Relaxed structures from a DFT study of interstitial Ni in CeO2 (Fm-3m)

They can include metastable forms and reference structures, such as a clean host or a free molecule. Learned potentials proposed many of the starting structures, and made any amorphous part.

A periodic cell (Ce20NiO40, charge +3, net moment 1 μB), relaxed in DD-RSH-CAM:
61
Lattice="-2.7188 5.4377 8.1565 8.1565 5.4377 2.7188 -8.1565 5.4377 -2.7188" pbc="T T T"
O -6.812 6.804 -1.439
O -4.056 6.829 -1.335
Ce -2.719 2.718 -0.002
Ce -5.398 5.419 0.008
Ce -2.719 8.155 -0.003
Ce -0.033 5.402 0.054
O -4.057 4.053 1.327
O -6.629 6.582 1.284
O 1.336 6.789 1.311
O -1.382 9.483 1.33
O -1.319 4.056 1.359
O 1.383 4.085 1.4
O 4.057 4.117 1.357
O -3.977 6.79 1.397
O -1.339 6.757 1.356
O 4.038 6.818 1.354
O -4.112 9.517 1.356
O 1.375 9.508 1.434
O -6.991 9.151 1.5
Ce 0.049 2.648 2.548
Ce -2.689 5.422 2.736
Ce 2.752 5.472 2.66
Ce -5.279 8.026 2.708
Ce -0.034 8.129 2.691
Ni -8.156 8.156 2.715
Ce -2.788 10.815 2.659
O -7.127 9.299 3.908
O 1.348 6.648 4.048
O 4.054 6.776 4.05
O -1.416 9.597 4.048
O -4.037 6.785 4.112
O 6.734 6.766 4.147
O -1.371 6.875 4.059
O 1.338 9.341 4.124
O -4.186 9.512 4.088
O -9.684 9.729 4.149
O -3.97 12.237 4.064
O -1.402 4.145 4.217
O -1.029 12.45 4.243
Ce 2.746 8.101 5.409
Ce 0.099 10.684 5.407
Ce -2.879 13.724 5.442
Ce -0.099 5.627 5.463
Ce -2.745 8.21 5.461
Ce -5.369 10.935 5.492
O -1.165 12.598 6.649
O -1.338 6.97 6.746
O -6.733 9.545 6.723
O 1.403 12.165 6.654
O 1.416 6.715 6.821
O -4.1 6.821 6.824
O 1.371 9.436 6.81
O -4.054 9.535 6.82
O 4.037 9.527 6.757
O -1.348 9.664 6.822
O -4.044 12.232 6.795
Ce 2.689 10.889 8.134
Ce 0.035 8.181 8.178
Ce -0.049 13.665 8.321
O 3.977 9.522 9.473
Ce 5.399 10.892 10.861

A periodic cell (Ce20NiO40), relaxed in DD-RSH-CAM:
61
Lattice="-2.7188 5.4377 8.1565 8.1565 5.4377 2.7188 -8.1565 5.4377 -2.7188" pbc="T T T"
O -6.79 6.762 -1.37
O -4.042 4.175 -1.292
Ce -2.738 2.698 -0.008
Ce -5.448 5.433 0.017
Ce -0.036 5.415 0.025
Ce -2.73 8.146 -0.003
O -1.335 4.125 1.34
O -4.11 9.457 1.337
O -4.055 4.02 1.384
O 1.363 4.018 1.371
O 4.053 4.108 1.359
O -4.091 6.735 1.371
O 1.278 6.691 1.359
O -6.837 6.823 1.375
O -1.407 6.832 1.377
O -1.396 9.547 1.354
O 4.114 6.768 1.475
O 1.28 9.534 1.453
Ce -0.009 2.672 2.598
Ni -8.109 8.266 2.628
Ce -2.714 5.423 2.73
Ce 2.701 5.405 2.743
Ce -5.321 8.136 2.75
Ce -0.016 8.154 2.702
Ce -2.706 10.882 2.711
O -1.386 12.119 3.921
O 6.792 6.844 3.992
O -6.75 9.493 4.037
O -1.381 3.955 4.089
O 1.282 4.053 4.12
O -1.335 6.727 4.078
O 4.068 6.741 4.136
O -3.994 6.85 4.062
O 1.375 6.828 4.073
O -1.32 9.425 4.097
O 1.4 9.529 4.101
O -4.041 9.559 4.078
O -9.595 9.724 4.058
O -4.115 12.283 4.119
Ce 2.729 8.155 5.434
Ce 0.023 10.799 5.418
Ce -5.448 10.861 5.444
Ce -2.818 13.606 5.413
Ce -0.005 5.568 5.465
Ce -2.717 8.168 5.455
O -1.221 12.437 6.518
O -4.067 6.741 6.749
O 1.353 6.762 6.81
O -1.341 6.948 6.79
O -4.088 9.449 6.789
O 1.33 9.441 6.798
O 4.049 9.572 6.793
O -1.384 9.655 6.827
O 1.495 12.118 6.781
O -4.04 12.165 6.827
O -6.782 12.287 6.797
Ce 0.018 8.18 8.177
Ce 2.699 10.884 8.165
Ce 0.005 13.61 8.24
O 4.036 9.434 9.515
Ce 5.434 10.865 10.851

A periodic cell (Ce20NiO40, charge +5, atomic moments summing to 1 μB), relaxed in r2SCAN with forces of up to 0.13 eV/Å left:
61
Lattice="-2.7188 5.4377 8.1565 8.1565 5.4377 2.7188 -8.1565 5.4377 -2.7188" pbc="T T T"
O -6.758 6.815 -1.429
O -4.036 6.786 -1.274
Ce -2.728 2.791 -0.107
Ce -5.488 5.39 -0.103
Ce -2.567 8.141 -0.103
O -6.773 6.742 1.233
O -1.192 6.749 1.216
O -1.358 4.07 1.267
O 1.406 4.127 1.319
O -4.129 4.245 1.287
O 1.465 6.826 1.339
O 1.368 9.529 1.304
O -1.406 9.442 1.434
O 4.114 4.091 1.515
O -3.728 7.188 1.644
O -4.017 9.623 1.953
Ce -5.732 8.111 2.547
Ce 0.038 2.799 2.591
Ce -2.646 5.364 2.622
Ce 0.123 8.131 2.609
Ce -2.652 11.268 2.631
Ce 2.719 5.524 2.688
Ni -2.782 8.454 2.801
O -1.656 7.187 3.752
O 1.388 4.108 3.979
O -1.292 4.263 4.025
O 4.051 6.948 3.988
O 6.867 6.868 3.989
O -9.442 9.523 4.032
O -6.699 9.573 4.004
O -1.941 9.643 4.044
O -4.083 12.225 4.042
O -1.279 12.392 4.037
O -4.173 6.64 4.121
O 1.297 6.798 4.075
O 1.222 9.514 4.069
O -4.205 8.081 4.199
Ce 2.69 8.236 5.445
Ce -0.025 10.91 5.424
Ce -2.674 13.67 5.395
Ce 0.088 5.43 5.462
Ce -5.464 10.974 5.465
Ce -2.576 8.132 5.755
O -6.805 9.538 6.72
O -4.053 9.584 6.681
O -1.366 12.248 6.739
O 1.273 12.231 6.713
O -4.059 12.293 6.705
O -1.262 6.747 6.785
O -4.046 6.807 6.83
O 1.395 6.845 6.841
O -1.256 9.531 6.803
O 1.389 9.542 6.848
O 4.11 9.532 6.75
Ce -2.682 5.433 8.134
Ce -2.669 10.922 8.096
Ce 0.033 13.6 8.088
Ce 0.077 8.179 8.216
Ce 2.668 10.831 8.231
O 4.14 9.548 9.508
O 1.393 12.241 9.453

A periodic cell (Ce20NiO40, charge +3, atomic moments summing to 1 μB), relaxed in r2SCAN:
61
Lattice="-2.7188 5.4377 8.1565 8.1565 5.4377 2.7188 -8.1565 5.4377 -2.7188" pbc="T T T"
O -6.777 6.818 -1.376
O -4.062 6.798 -1.298
Ce -2.619 8.189 -0.149
Ce -2.748 2.738 -0.003
Ce -5.439 5.439 -0.033
O -1.214 9.596 1.224
O -4.139 4.107 1.338
O 1.36 4.09 1.333
O -6.719 6.787 1.349
O -1.324 6.934 1.323
O -1.364 4.116 1.374
O 4.067 4.09 1.428
O 1.39 6.786 1.363
O 4.062 6.809 1.36
O 1.451 9.539 1.371
O -3.765 9.353 1.59
O -3.841 6.964 1.659
Ce 0.133 8.193 2.638
Ce 0.044 2.739 2.702
Ce -2.75 5.264 2.75
Ce 2.696 5.461 2.685
Ni -2.719 8.16 2.719
Ce -2.688 11.054 2.688
Ce -5.57 8.126 2.798
O -1.672 6.966 3.847
O -1.595 9.355 3.779
O -1.304 4.107 4.101
O 1.452 4.088 4.073
O 1.267 6.792 4.083
O 4.023 6.774 4.056
O 6.798 6.889 4.113
O -4.112 9.381 4.114
O -9.5 9.507 4.077
O -6.828 9.529 4.075
O 1.281 9.53 4.088
O -4.074 12.201 4.063
O -1.297 12.211 4.099
O -4.223 6.72 4.214
Ce -5.437 10.866 5.442
Ce -2.688 13.579 5.44
Ce 0.025 5.417 5.472
Ce 2.675 8.143 5.455
Ce 0.003 10.877 5.471
Ce -2.819 8.128 5.588
O -1.347 6.788 6.728
O -1.374 9.518 6.736
O 1.36 6.789 6.822
O 4.078 9.429 6.763
O -6.776 9.533 6.785
O -4.098 9.532 6.837
O 1.34 9.5 6.815
O -4.059 12.223 6.756
O -1.38 12.221 6.809
O 1.269 12.217 6.785
O -4.105 6.8 6.883
Ce -2.697 5.446 8.143
Ce 0.001 8.158 8.156
Ce -2.721 10.887 8.151
Ce 2.697 10.872 8.17
Ce 0 13.596 8.157
O 4.105 9.516 9.429
